Calculated properties

Compound & Space group & Case & Method & Atomic volume [A^3/atom] & observed \\
\hline
potassium hexafluorostannate & C2/m & spin-unpolarized & r2SCAN+U & 19.4 & - \\
CsSnCl3 & P21/c & - & PBE & 38.7 & volume = 34.30 Å³/atom (diffraction) \\
sodium cadmium iridium oxide Na3Cd2IrO6 & C2/m & - & r2SCAN & 12.3 & volume = 12.34 Å³/atom (diffraction) \\
Hf2SnO6 & P21/c & - & r2SCAN & 11.7 & - \\
BaRu2O5F2 & C2 & - & r2SCAN+rVV10 & 15.9 & - \\
intermetallic VMn2Ru4Sn & P4/mmm & - & r2SCAN & 14.2 & - \\
cesium silver beryllium phosphide Cs2Ag2BeP2 & C2/m & - & HSE06 & 35.0 & - \\
dibarium ferrite & P4/mmm & - & r2SCAN+U & 14.3 & - \\
Mo3S2Cl6 & Cm & - & PBEsol & 22.2 & - \\
indium tantalum oxide InTa3O9 & P-1 & - & r2SCAN & 12.1 & - \\
sodium rhenium oxide NaReO3 & R-3c & - & r2SCAN & 11.2 & - \\
calcium gallium nitride Ca3Ga2N4 & C2/c & - & PBE & 14.0 & - \\
copper(III) fluoride & R-3c & - & PBE & 12.2 & - \\
Mn2CrO4 & Fd-3m & - & r2SCAN & 11.0 & - \\
thallium mercury chloride TlHgCl3 & Pnma & - & r2SCAN+rVV10 & 26.8 & - \\
GeNCl & Pca21 & - & rev-vdW-DF2 & 19.9 & - \\